TaLaBa$_2$S$_6$ in Fm$\bar{3}$m, cubic, at 4 GPa | MACE-MPA-0 (machine-learned potential) | volume 26 Å³ per atom
orthorhombic SiSe2 in Ibam, +1.5% biaxial strain in the (001) plane | DFT-LDA (remark: doubtful: it relaxed to a cell whose proportions differ from the given one's by over 8%) | hole mass (harmonic mean over directions) 1.194 m_e | energy relative to the unstrained cell 0.654 meV/atom | mean in-plane stress, positive in tension 0.384 GPa
Ga$_2$Ni$_2$Bi$_2$O$_9$ in Pbam, orthorhombic | r2SCAN meta-GGA | largest spin moment on one atom 0.950 μB
Bi$_3$AlGa$_2$ in P$\bar{3}$m1, trigonal | PET-OMAD-S (machine-learned potential) (remark: without LO-TO splitting) | top optical phonon 166 cm⁻¹
Li$_3$AsO$_4$ in Pnma, orthorhombic, on the lattice of Li3PO4 | HSE06@PBE | calculated smallest direct gap 6.398 eV
Ga$_2$Zn$_4$O$_7$ in P6$_3$/mmc, hexagonal, -0.75% uniaxial strain along [11-20] | DFT (PBEsol) | mean transverse strain 0.278 %
α-Ti | r2SCAN meta-GGA | density of states within about 0.2 eV of the Fermi level 0.867 states/eV per atom | mean Fermi velocity 3.253 10⁵ m/s
TlCr$_2$B$_2$ in Pnnm, orthorhombic | DFT (PBE) | lattice constant a 7.399 Å | lattice constant b 11.29 Å | lattice constant c 2.980 Å
KBe2BO3F2 in R32, +1.6% uniaxial strain along [11-20] | DFT (PBEsol) | calculated band gap 6.2 eV [experiment: unstrained KBe2BO3F2 (R32): optical gap = 8.43 eV (UV absorption edge)]
Nb$_2$O$_5$ in P2$_1$/m, monoclinic | PBE0@PBE | calculated band gap 5.3 eV [experiment: Nb2O5 (phase not stated): band gap = 3.4 eV (approximate)]
In2PI in P-6m2, at 1 GPa | HSE06 hybrid DFT | calculated band gap 0.9 eV
2H-VTe$_2$ | r2SCAN+rVV10 | net moment 0.3 μB per atom